Calculations on a neutral Co vacancy in MoCoGa (I4mm) (27-atom cell) with GGA-PBEsol yield a density of states N(E) averaged over approximately EF ± 0.4 eV of 0.651 states/eV per atom, a degree of spin polarisation around EF of 2.78 % and a highest spin moment of any atom of 0.312 μB. Calculations on La3Ni2Si3 (Cmcm) with GGA-PBEsol yield a density of states N(E) averaged over approximately EF ± 0.4 eV of 0.728 states/eV per atom, a Hill-averaged shear modulus GH of 36.36 GPa, an E_Hill of 95.14 GPa, a νH of 0.308, an isotropic aggregate VP of 4.641 km s⁻¹ and a vt (polycrystal) of 2.442 km s⁻¹. Calculations on the point defect Si_Al in full-Heusler Co2FeAl (1 in 8) with HLE17 (remark: doubtful) yield a density of states N(E) averaged over approximately EF ± 0.4 eV of 0.234 states/eV per atom and a degree of spin polarisation around EF of 37.45 %. Calculations on the point defect Ge_In in Ce3InC (R-3m) (1 in 7) with GGA-PBEsol yield a lattice parameter a of 6.919 Å, a cell parameter along the c axis of 8.471 Å, an average nearest-neighbor distance at the 12-coordinate dopant site of 3.383 Å and an atomic volume change ΔΩ/Ω0 of -0.989 %. With MGGAC, we obtain for GeBi4Te7 (P-3m1) a theoretical largest energy gap near the Fermi level of 1.048 eV and a theoretical E_LUMO − E_HOMO of 1.048 eV. When it is measured, the band gap is 0.17 eV (layered, alternating Bi2Te3 quintuple and GeBi2Te4 septuple layers, PbBi4Te7 type, single crystal, 23 K, ARPES). With SG4, we obtain for the (100) surface plane of ordered Cd0.2Hg0.4Zn0.4Se (Imm2) (4.2 Å film) an ionization energy of 5.22 eV. With MEAM (force field), we obtain for the (010) surface plane of Mn2Fe2Co (Fmmm) (3.9 Å film) a specific surface energy of 1.98 J m-2. With GGA-PBEsol, we obtain for In4Sn4Bi3Sb (P-43m) an E_form of 0.10 eV/atom. With MS1, we obtain for the point defect Ag_Cu (next to 8 Al and 2 Ru) in RuIrCu2Al8 (P422) (1 in 8) (remark: doubtful: it includes the strain energy of another functional's geometry) a substitution energy E_sub of 0.82 eV. Calculations on MnNiZn6 (P4/mmm) with PET-OMat-S (machine-learned potential) yield a Hill-averaged shear modulus GH of 43.22 GPa, an E_Hill of 103.4 GPa, an elastic constant C11 of 139.8 GPa, an elastic constant C12 of -2.63 GPa, an elastic constant C13 of 40.23 GPa and an elastic constant C33 of 77.75 GPa. With PET-OMat-S (machine-learned potential), we obtain for the (10-10) surface plane of Nb2RuCo3 (P6_3/mmc) (8.2 Å film) a specific surface energy of 2.44 J m-2. With r²SCAN, we obtain for the point defect P_O in CuO (P4_2/mmc) (12.5% P) a lattice parameter a of 2.971 Å, a cell parameter along the c axis of 5.239 Å, an average nearest-neighbor distance at the 4-coordinate dopant site of 2.101 Å and an atomic volume change ΔΩ/Ω0 of 7.751 %.